RbCsHg2As2 in P-3m1; DFT (r2SCAN); cell volume per atom 33.8 Å³/atom
TaNbMoPd in No. 216; DFT (r2SCAN); cell volume per atom 16.6 Å³/atom
LaYO2 in No. 166, at 4.5 GPa; r2SCANh; cell volume per atom 20.0 Å³/atom
In4PAsSb2 in No. 160; hybrid DFT (HSE06); cell volume per atom 31.0 Å³/atom
BaMg3La2 in No. 123; MACE-MPA-0 (machine-learned potential); cell volume per atom 34.0 Å³/atom
zinc-blende GaSb in F-43m, -2% biaxial strain in the (001) plane; M06-SX; cell volume per atom 27.9 Å³/atom
Y3GeC in No. 221; hybrid DFT (HSE06); cell volume per atom 22.2 Å³/atom
ordered CaSe0.5Te0.5 in No. 166; DFT (r2SCAN); cell volume per atom 29.3 Å³/atom
Pb3O4 in Pbam; AM05; cell volume per atom 16.9 Å³/atom; vs experimental value: Pb3O4 (P42/mbc): volume 18.20 Å³/atom (293 K, diffraction)
MgGe3S2Se2 in No. 166; DFT (r2SCAN); cell volume per atom 20.6 Å³/atom
CsCl-type ruthenium monosilicide in No. 221; LAK; cell volume per atom 12.6 Å³/atom
Ta2VC2Si in I4mm; DFT (PBEsol); cell volume per atom 12.8 Å³/atom
ordered In0.2Al0.8N in No. 166, -0.8% biaxial strain in the (0001) plane; DFT (r2SCAN); cell volume per atom 9.0 Å³/atom
L12 Fe3Pt in Pm-3m, -3% biaxial strain in the (111) plane; DFT (r2SCAN); cell volume per atom 12.8 Å³/atom; vs experimental value: unstrained Fe3Pt (Pm-3m): volume 14.49 Å³/atom (diffraction)
Sc4FeRu3In4 in No. 44; DFT (r2SCAN) (remark: doubtful: a missing or small moment may come from starting with too little spin, or none); cell volume per atom 17.9 Å³/atom
Cs2K2ZnSb2 in No. 166; DFT-LDA; cell volume per atom 42.6 Å³/atom